Calculated properties

Crystal  Space group  Case  experiment  Method  Result
Sb2O3  Fd-3m  -  -  GLLB-SC  effective mass of electrons 0.60 m_e
trigonal CuO₂Zn  P3m1  -  -  MACE-MPA-0 (machine-learned potential)  elastic stiffness constant C44 20.03 GPa
rhombohedral AlGaO₃  R3̄  -1.6% equibiaxial strain in (0001)  -  PET-MAD-S 1.6+D3(BJ) (machine-learned potential)  cell volume per atom 9 A^3/atom
rhombohedral InNaS₂  R3̄m  -  volume = 20.76 Å³/atom (diffraction)  LDA  cell volume per atom 20 A^3/atom